At the r2SCAN+D3(BJ) level, a substitutional Sn impurity at the Si site (SnSi) in ordered Ge$_{0.75}$Si$_{0.25}$C (space group Pm, no. 6) (site fraction 1/4) shows a substitution energy of 0.82 eV.

According to HSEsol, AuBi (space group P63/mmc) has a DOS near E$_{F}$ (about ±0.2 eV) of 0.335 states/eV per atom and an average Fermi velocity of 10.98 10⁵ m/s.

According to PET-MAD-S 1.6 (machine-learned potential), MgZrPdAg (space group F-43m, no. 216) has a speed of sound (longitudinal, polycrystalline) of 4.155 km/s, a polycrystalline transverse sound velocity of 1.882 km/s and an elastic-constant Debye temperature T$_{D}$ of 240.7 K.

According to DFT-LDA, a neutral vacancy on the Rb sublattice (VRb) (site 3 of 3) in FrRb$_{3}$Te$_{2}$ (space group P-4m2, no. 115) (24-site supercell, all Δμ = 0 relative to the elemental phases) (remark: doubtful: it includes the strain energy of another functional's geometry) has an E$_{form}$ of 2.76 eV.

According to r2SCAN meta-GGA, Al$_{6}$P$_{3}$As$_{2}$Sb (space group Pm, no. 6) has an a of 5.649 Å, a b-axis length of 3.998 Å and a unit-cell parameter c of 12.00 Å.

At the HSEsol level, the (110) surface of Ru2GeSi (space group Fm-3m) (4.2 Å film) shows a theoretical band gap of 0.00 eV. In the lab, bulk RuSi0.5Ge0.5 (alloy, P213) shows a band gap of 0.2 eV (electrical transport).

At the rVV10 level, a neutral vacancy on the I sublattice (VI) in calcium iodide (CaI$_{2}$) (space group R-3m, no. 166) (36-atom simulation cell) shows a total magnetization of the cell of 1 μ_B and a maximum local spin moment of 0.086 μ_B.

At the r2SCAN meta-GGA level, Li substituting for Al in zinc-blende AlAs (space group F-43m) (1 in 16) (remark: doubtful: the moment doesn't fit the electron count, so bands are partly filled on this k-mesh) shows a total magnetization of the cell of 0.889 μ_B and a maximum local spin moment of 0.067 μ_B.

According to PET-OMat-S (machine-learned potential), a neutral Cr-on-Al antisite in ZnCrAlS4 (space group Imma) (28-atom cell, from the pure elements) has an E$_{form}$ of 0.88 eV.

At the HSE06 hybrid DFT level, Ti5Nb3CN7 (space group Cm) shows a DOS near E$_{F}$ (about ±0.4 eV) of 0.325 states/eV per atom.

At the DFT-LDA level, a substitutional Fe impurity at the Cu site (FeCu) (6-fold site) in Co$_{3}$Cu$_{3}$S$_{8}$ (space group R-3m, no. 166) (site fraction 1/6) shows a DOS near E$_{F}$ (about ±0.4 eV) of 0.611 states/eV per atom, a degree of spin polarisation around E$_{F}$ of -9.93 %, a total magnetization of the cell of 1.192 μ_B and a maximum local spin moment of 0.884 μ_B.

According to r2SCAN+rVV10, the TaW(311) surface (space group Fd-3m, no. 227) (3.9-Å-thick slab) has a vacuum work function of 3.86 eV.